Calculated properties

trigonal PtSeTe [P3m1]
functional: DFT-PBE
electronic density of states near the Fermi level (within about 0.2 eV): 0.328 states/eV per atom
average electron speed at the Fermi level: 5.046 10⁵ m/s

tetragonal PtFe4 intermetallic [I4/mmm]
functional: DFT-r2SCAN
electronic density of states near the Fermi level (within about 0.2 eV): 0.658 states/eV per atom
spin polarization around the Fermi energy: -62.63 %
maximum local spin moment: 3.080 Bohr magnetons

hexagonal NiB (nickel boride) [P63/mmc]
functional: DFT-PBE
electronic density of states near the Fermi level (within about 0.2 eV): 0.570 states/eV per atom
average electron speed at the Fermi level: 3.808 10⁵ m/s

tetragonal RuRhNiAl3 intermetallic [P4mm]
functional: DFT (LDA)
electronic density of states near the Fermi level (within about 0.2 eV): 0.280 states/eV per atom

rhombohedral Ga2AsSb [R3m], +4.5% [0001] uniaxial strain, lateral dimensions fixed
functional: DFT-r2SCAN
electronic density of states near the Fermi level (within about 0.2 eV): 0.021 states/eV per atom
energy relative to the unstrained structure: 19.83 meV atom⁻¹
stress along the uniaxial loading direction (positive for tension): 5.205 GPa

HfTi3Si4 [Pmmm], at 2.5 GPa
functional: rVV10
electronic density of states near the Fermi level (within about 0.2 eV): 0.510 states/eV per atom

hexagonal close-packed Os
functional: DFT-PBE
electronic density of states near the Fermi level (within about 0.2 eV): 0.602 states/eV per atom
average electron speed at the Fermi level: 7.797 10⁵ m/s
VRH shear modulus G: 271.6 GPa
E_Hill: 669.6 GPa
C11: 762.1 GPa
C12: 233.0 GPa
observed: shear modulus 275.2 GPa (single crystal, Hill average of measured single-crystal constants), Young's modulus 675.2 GPa (single crystal, Hill average of measured single-crystal constants), C11 749.5 GPa (single crystal, 300 K), C12 229.9 GPa (single crystal, 300 K)

rhombohedral MnFeCo3Ni3 intermetallic [R-3m], +1.6% equibiaxial strain in (0001), other strain components zero
functional: DFT-PBEsol
electronic density of states near the Fermi level (within about 0.2 eV): 1.178 states/eV per atom
spin polarization around the Fermi energy: -22.96 %
maximum local spin moment: 2.794 Bohr magnetons
average in-plane stress (tensile positive): 7.477 GPa

hexagonal HfWN2 (hafnium tungsten nitride) [P-6m2], +2% equibiaxial strain in (10-10), other strain components zero
functional: DFT (LDA)
electronic density of states near the Fermi level (within about 0.2 eV): 0.158 states/eV per atom
average electron speed at the Fermi level: 2.860 10⁵ m/s
energy relative to the unstrained structure: 20.71 meV atom⁻¹
average in-plane stress (tensile positive): 14.87 GPa

TaSiC2 [R3m]
functional: DFT-PBE
electronic density of states near the Fermi level (within about 0.2 eV): 0.389 states/eV per atom
average electron speed at the Fermi level: 3.620 10⁵ m/s

monoclinic Ta2Nb3As5 (tantalum niobium arsenide) [C2/m]
functional: TPSS
electronic density of states near the Fermi level (within about 0.2 eV): 0.600 states/eV per atom

orthorhombic TiMoH (titanium molybdenum hydride) [Amm2], biaxial ε∥ = -2.4%, (001) plane
functional: DFT-r2SCAN
electronic density of states near the Fermi level (within about 0.2 eV): 0.621 states/eV per atom
average electron speed at the Fermi level: 4.456 10⁵ m/s

SnP [I4mm], -1% biaxial strain in the (001) plane
functional: DFT-PBE
electronic density of states near the Fermi level (within about 0.2 eV): 0.250 states/eV per atom
average electron speed at the Fermi level: 13.34 10⁵ m/s
energy relative to the unstrained structure: 2.683 meV atom⁻¹
average in-plane stress (tensile positive): -1.877 GPa

tetragonal Hg2Ca2AsSb [P4mm]
functional: DFT-PBEsol
electronic density of states near the Fermi level (within about 0.2 eV): 0.180 states/eV per atom

orthorhombic BaCaAl8 intermetallic [Cmmm]
functional: DFT-PBE
electronic density of states near the Fermi level (within about 0.2 eV): 0.261 states/eV per atom

ReC2 [P63/mmc]
functional: DFT-PBEsol
electronic density of states near the Fermi level (within about 0.2 eV): 0.393 states/eV per atom

orthorhombic YTe3 (yttrium telluride) [Cmcm], +1.5% shear deformation between [010] and [001]
functional: DFT (LDA)
electronic density of states near the Fermi level (within about 0.2 eV): 0.242 states/eV per atom

orthorhombic TiTaSi4 (titanium tantalum silicide) [F222], -2.4% [100] uniaxial strain
functional: revPBE
electronic density of states near the Fermi level (within about 0.2 eV): 0.282 states/eV per atom

rhombohedral NbCr4C5 (niobium chromium carbide) [R-3m]
functional: DFT-PBEsol
electronic density of states near the Fermi level (within about 0.2 eV): 0.719 states/eV per atom
spin polarization around the Fermi energy: 35.07 %
maximum local spin moment: 1.263 Bohr magnetons

monoclinic TaNb5 intermetallic [P2/m]
functional: RPBE
electronic density of states near the Fermi level (within about 0.2 eV): 1.398 states/eV per atom

rhombohedral SnBi2P2I2 [R3m], under an applied pressure of 3 GPa
functional: rev-vdW-DF2
electronic density of states near the Fermi level (within about 0.2 eV): 0.519 states/eV per atom

cubic MgIr2Si (magnesium iridium silicide) [Fm-3m]
functional: vdW-DF-cx
remark: doubtful: the average over energy may be far from the value at the Fermi level itself, and can even change the other way
electronic density of states near the Fermi level (within about 0.2 eV): 0.431 states/eV per atom
average electron speed at the Fermi level: 3.091 10⁵ m/s

CoNiSn8 [C222]
functional: DFT-PBEsol
electronic density of states near the Fermi level (within about 0.2 eV): 0.494 states/eV per atom

hexagonal SiC [P63/mmc]
functional: DFT-PBEsol
electronic density of states near the Fermi level (within about 0.2 eV): 0.113 states/eV per atom
relative energy vs. the R3m polymorph: 708.3 meV atom⁻¹

orthorhombic Fe3CoNi intermetallic [Fmm2], biaxial ε∥ = -3.6%, (100) plane
functional: DFT-PBE
electronic density of states near the Fermi level (within about 0.2 eV): 0.794 states/eV per atom
spin polarization around the Fermi energy: -47.73 %
maximum local spin moment: 2.571 Bohr magnetons

monoclinic Ni3PdGeSi3 [Pm], fixed Pt3PdGeSi3 cell
functional: DFT-r2SCAN
electronic density of states near the Fermi level (within about 0.2 eV): 0.299 states/eV per atom

PdSi [P213]
functional: revPBE
electronic density of states near the Fermi level (within about 0.2 eV): 0.320 states/eV per atom

rhombohedral HfZr3CN3 [R3m], +2.4% equibiaxial strain in (0001), other strain components zero
functional: DFT-PBE
electronic density of states near the Fermi level (within about 0.2 eV): 0.326 states/eV per atom
energy relative to the unstrained structure: 24.05 meV atom⁻¹
average in-plane stress (tensile positive): 12.59 GPa

trigonal SnMoS2Se2 [P3m1]
functional: DFT (LDA)
electronic density of states near the Fermi level (within about 0.2 eV): 0.271 states/eV per atom

BaSrNbZrO6 [Pmmm]
functional: DFT-PBE
electronic density of states near the Fermi level (within about 0.2 eV): 0.238 states/eV per atom

orthorhombic In3Ga intermetallic [Cmmm]
functional: DFT-r2SCAN
electronic density of states near the Fermi level (within about 0.2 eV): 0.413 states/eV per atom

monoclinic Ag3In3SnSb (silver indium tin antimonide) [Pm], biaxial ε∥ = +2.4%, (010) plane
functional: DFT (LDA)
remark: doubtful
electronic density of states near the Fermi level (within about 0.2 eV): 0.350 states/eV per atom
energy relative to the unstrained structure: 3.825 meV atom⁻¹